First-principles data

[PBE] CaRh₂O₄ in Fd3̄m: volume = 12.9 Å³/atom; vs lab value: CaRh2O4 (Pnma): volume = 10.48 Å³/atom (diffraction)
[TPSS] NiCoSi₂ in P4/mmm, at the lattice parameters of IrCoSi₂: density of states within about 0.2 eV of the Fermi level = 0.615 states/eV per atom, mean Fermi velocity = 3.811 10⁵ m/s
[LDA] ordered In₀.₂₅Ga₀.₃₇₅Al₀.₃₇₅N in Cm (remark: doubtful: it includes the strain energy of another functional's geometry): formation energy = -0.94 eV/atom
[PET-OMat-S (machine-learned potential)] W2MoSi6 in C222, +2% biaxial strain in the (001) plane, other dimensions held: lowest optical phonon at the zone centre (negative if imaginary) = 133.8 cm⁻¹
[LDA] Cu₂Ag₅In₃ in Pm, (001) biaxial strain, ε = -1.5%: calculated band gap = 0.00 eV
[PBEsol] ordered CdS₀.₆Se₀.₄ in R3m, (112̄0) biaxial strain, ε = -0.5%: hole mass (harmonic mean over directions) = 0.228 m_e, energy relative to the unstrained cell = 0.310 meV/atom, mean in-plane stress, positive in tension = -0.382 GPa
[GFN1-xTB (tight binding)] monoclinic titanium(II) oxide, (001) biaxial strain, ε = -1% (remark: doubtful: it relaxed to a cell whose proportions differ from the given one's by over 8%): density of states within about 0.2 eV of the Fermi level = 1.283 states/eV per atom, energy relative to the unstrained cell = 1.263 meV/atom, mean in-plane stress, positive in tension = -1.983 GPa
[vdW-DF-C09] ordered Ge₀.₅Sn₀.₅Si₂N₄ in P1 (remark: doubtful): hole mass (harmonic mean over directions) = 1.293 m_e
[PBEsol] CoPdSi₄ in R3̄m: formation energy = -0.42 eV/atom
[PET-MAD-S 1.6 (machine-learned potential)] C₅Si₇ in P3m1, +1.8% shear, axes [11̄00] and [0001]: energy relative to the unstrained cell = 1.204 meV/atom, shear stress = 1.881 GPa
[PBE] Ta₂Nb₂CN₃ in P3m1, (0001) biaxial strain, ε = +1.5%: lattice constant a = 3.051 Å, lattice constant c = 11.01 Å, density = 11.26 g/cm³, mean distance to the nearest neighbour = 2.214 Å, shortest distance from Ta to its first shell of neighbours = 2.204 Å, longest distance from Ta to its first shell of neighbours = 2.273 Å
[HSE06@PBE] tetragonal trizinc diphosphide: calculated band gap = 1.03 eV; vs lab value: band gap = 1.5 eV